DFT results

Zr$_{3}$HfSi$_{4}$ [Pmmm, orthorhombic], lattice fixed to that of HfTi$_{3}$Si$_{4}$ / PBE / average DOS within approximately ±0.2 eV of the Fermi level 0.385 states/eV per atom
silver / r2SCAN / average DOS within approximately ±0.2 eV of the Fermi level 0.257 states/eV per atom / mean Fermi velocity ⟨v$_{F}$⟩ 14.74 10⁵ m/s / G$_{VRH}$ 29.55 GPa / aggregate Young's modulus Y (VRH) 80.95 GPa / single-crystal elastic constant C11 124.6 GPa / single-crystal elastic constant C12 93.30 GPa [observed: shear modulus 28 GPa (single crystal), Young's modulus 75.8 GPa (298 K), C11 124 GPa (single crystal, 300 K), C12 93.7 GPa (single crystal, 300 K, adiabatic)]
Ni$_{2}$CoSi$_{6}$ [Immm, orthorhombic] / PBE / average DOS within approximately ±0.2 eV of the Fermi level 0.148 states/eV per atom
AuLi$_{3}$Br$_{4}$ [I4/mmm, tetragonal] / PBEsol / average DOS within approximately ±0.2 eV of the Fermi level 0.089 states/eV per atom
CdLa$_{2}$Ge [Amm2, orthorhombic] / PBEsol / average DOS within approximately ±0.2 eV of the Fermi level 1.115 states/eV per atom / mean Fermi velocity ⟨v$_{F}$⟩ 2.025 10⁵ m/s
HfTi$_{2}$CN$_{2}$ [Imm2, orthorhombic], -1% uniaxial deformation along [100] / r2SCAN / average DOS within approximately ±0.2 eV of the Fermi level 0.348 states/eV per atom
Cu3Au-type Ir$_{3}$Pa / WC / average DOS within approximately ±0.2 eV of the Fermi level 0.480 states/eV per atom / mean Fermi velocity ⟨v$_{F}$⟩ 6.226 10⁵ m/s
FeTe [Fm-3m] / LDA (remark: not the ground state) / average DOS within approximately ±0.2 eV of the Fermi level 2.148 states/eV per atom / mean Fermi velocity ⟨v$_{F}$⟩ 2.309 10⁵ m/s / spin polarisation near the Fermi level -73.29 % / highest spin moment of any atom 2.289 μ_B / relative energy E$_{rel}$ (reference: P63/mmc structure) 380.7 meV atom⁻¹ [observed: FeTe (P4/nmm): ordered moment 2 μB (for Fe, approximate, slightly off-stoichiometric)]